First-principles data

Calculations on Pb4MgSe4S (space group I4) with PET-MAD-S 1.6 (machine-learned potential) yield a bulk modulus B_0 of 47 GPa.
Calculations on the (0 1 0) face of NiRhY4 (space group C2/c, No. 15) (13.1 Å slab) with r²SCAN+rVV10 yield a surface energy σ of 1.0 J/m2.
Calculations on In_Ag (next to 10 Ag and 2 Au) in Ag7Au2 (space group P-31m, No. 162) (1 out of 21) with DFT-PBEsol (remark: doubtful) yield an electronic density of states near the Fermi level (within about 0.4 eV) of 0.307 states/eV per atom.
Calculations on CsRbK4Br6 (space group C2/m) with DFT (r2SCAN) yield a V/N of 39 A^3/atom.
Calculations on Sr3BaSe3Te (space group Immm, No. 71) with DFT-PBEsol yield a direction-averaged hole mass m_h (harmonic mean) of 0.371 m_0, a Voigt–Reuss–Hill shear modulus of 24.92 GPa, a Young's modulus (Voigt–Reuss–Hill average) of 62.18 GPa, a highest zone-center phonon frequency of the computed cell of 162.0 cm⁻¹, an enthalpy of mixing ΔH_mix from the I4/mmm end members Ba4Se3Te and Sr4Se3Te of 22.31 meV/atom and a ν (Hill average) of 0.248.
With SevenNet-0 (machine-learned potential), we obtain for the (100) surface of CaNbO3 (space group Pnma) (11.3 Å film) a surface energy σ of 0.9 J/m2.
Calculations on the (11-20) face of CdMgTe2 (space group R3m, No. 160) (4.6 Å slab) with DFT-PBEsol yield a surface energy σ of 0.3 J/m2.
When Co2TiO4 (alloy, Fd-3m) is measured, the ordered moment is 2.11 μB (for Co, 1.6 K, neutron powder diffraction). With hybrid DFT (HSE06), we obtain for inverse spinel cobalt orthotitanate (space group Imma, No. 74) (remark: not the ground state) a computed largest spacing between adjacent energy levels near the Fermi level of 2.371 eV, a computed E_LUMO − E_HOMO of 2.371 eV and a highest spin magnetic moment among all atomic sites of 2.678 μ_B.
With hybrid DFT (HSE06), we obtain for the (1 0 0) face of Sn5Mg2 (space group P4/mbm, No. 127) (10.4 Å slab) a computed bandgap of 0.0 eV.
With r²SCAN+D3(BJ)-ATM, we obtain for Ru substituting for Si in Mg2SiO4 (space group Cmc21) (1 in 6) a computed E_LUMO − E_HOMO of 1.389 eV.
Calculations on v_C (q = 0) (next to 6 Ti) in VTi3C2P2 (space group P3m1, No. 156) (32-atom host supercell) with hybrid DFT (HSE06) yield an electronic density of states near the Fermi level (within about 0.4 eV) of 0.310 states/eV per atom.
Calculations on Pt2Co2LaSi (space group Cmmm, No. 65) with PBEsol+SOC yield an electronic density of states near the Fermi level (within about 0.4 eV) of 0.955 states/eV per atom, a highest spin magnetic moment among all atomic sites of 0.856 μ_B and a maximum magnitude of the site-projected orbital moment of 0.093 μ_B.
Calculations on Cr_Ru in Al6Ru (space group Cmcm, No. 63) (1 out of 4) with hybrid DFT (HSE06) (remark: doubtful) yield a substitution energy E_sub of 2.9 eV.
Calculations on the (11-20) surface of YScAsTe (space group R3m) (6.0 Å film) with DFT (LDA) yield a work function φ of 3.8 eV.
With r²SCAN+SOC, we obtain for a neutral Pd vacancy in BaIr2PdGa4 (space group R-3m) (32-atom cell, from the pure elements) (remark: doubtful: it includes the strain energy of another functional's geometry) a defect formation energy of 0.8 eV.
With DFT (r2SCAN), we obtain for a thin film exposing the (100) face of Ni3IrB2 (film thickness ~11 Å, {111}-oriented with respect to the parent cubic axes, Co in place of the outermost Ir) (remark: doubtful) a work function φ of 4.5 eV.
With hybrid DFT (HSE06), we obtain for S_O in double perovskite strontium gallium tantalate (space group Fm-3m, No. 225) (1 out of 18) (remark: doubtful: the cell's symmetry or starting geometry may have kept it from a lower structure) an average nearest-neighbor distance at the 2-coordinate dopant site of 2.383 Å and a volume change per atom of 6.887 %.
Calculations on Hf_As (q = 0) (site 2 of 2) in HfSc2Ca3As6 (space group C2/m, No. 12) (36-atom supercell, elemental reference states) with PET-MAD-S 1.6 (machine-learned potential) yield a defect formation energy of 2.5 eV.
With DFT-PBEsol, we obtain for InNi8Sc3 (space group P3m1, No. 156) an electronic density of states near the Fermi level (within about 0.4 eV) of 0.836 states/eV per atom.
With DFT (r2SCAN), we obtain for I_Se (site 1 of 3) in La8As3Se5 (space group R-3m, No. 166) (1 out of 10) an electronic density of states near the Fermi level (within about 0.4 eV) of 0.489 states/eV per atom.
With DFT (LDA), we obtain for V_S (q = 0) (next to 2 As) in a sheet of AsS2 (30-atom host supercell) a computed largest spacing between adjacent energy levels near the Fermi level of 1.518 eV and a computed E_LUMO − E_HOMO of 1.518 eV.
Calculations on V_Mg (q = 0) in MgIn2Se4 (magnesium indium selenide) (space group P-42m, No. 111) (28-atom host supercell) with DFT (r2SCAN) yield an average displacement of first-nearest-neighbor atoms away from the defect site of -0.467 Å and a maximum host-atom displacement of 0.638 Å.
With PET-MAD-S 1.6 (machine-learned potential), we obtain for a neutral Ga-on-In antisite (5-fold site) in Ca2Zn4In3Ga (space group P-4m2) (30-atom cell, from the pure elements) a defect formation energy of -0.3 eV.
Calculations on Al_Cu (q = 0) in Al8Cu3Ru (space group Pm-3m, No. 221) (24-atom supercell, elemental reference states) with DFT-PBEsol yield a defect formation energy of 1.0 eV.
Measurements on Ti2InN (P63/mmc) find a = 3.07, c = 13.97 Å (hexagonal). With DFT (r2SCAN), we obtain for Ti2InN (space group P63/mmc) a unit-cell edge length a of 3.070 Å and a lattice constant c of 14.02 Å.
Calculations on CdLiPSe4 (space group I-4, No. 82) with DFT-PBEsol yield an effective mass of electrons of 1.14 m_0.
With DFT-PBEsol, we obtain for Au substituting for Ga in spinel ZnGa2O4 (space group Fd-3m) (12.5% Au) (remark: doubtful: the moment doesn't fit the electron count, so bands are partly filled on this k-mesh) a net spin magnetic moment per cell of 1.333 μ_B and a highest spin magnetic moment among all atomic sites of 0.533 μ_B.
With hybrid DFT (HSE06), we obtain for AuAgSr2O4 (space group C2/m, No. 12) a computed largest spacing between adjacent energy levels near the Fermi level of 2.661 eV and a computed E_LUMO − E_HOMO of 2.661 eV.
With r²SCAN+SOC, we obtain for V_Mo (q = 0) (site 5 of 5) in PtMo12Si3 (space group Pmmm, No. 47) (32-atom supercell, elemental reference states) (remark: doubtful: it includes the strain energy of another functional's geometry) a defect formation energy of 2.7 eV.
With HSEsol, we obtain for GaIn2PAs2 (space group P1, No. 1) a computed largest spacing between adjacent energy levels near the Fermi level of 0.803 eV and a computed E_LUMO − E_HOMO of 0.803 eV.
With r²SCAN+rVV10, we obtain for the (1 0 0) face of Ag3CsSe2 (space group C2/m, No. 12) (15.2 Å slab) a computed lowest direct bandgap of 0.500 eV.
With DFT-PBEsol, we obtain for Au2SrBa4O8 (space group I4/mmm, No. 139) a V/N of 17 A^3/atom.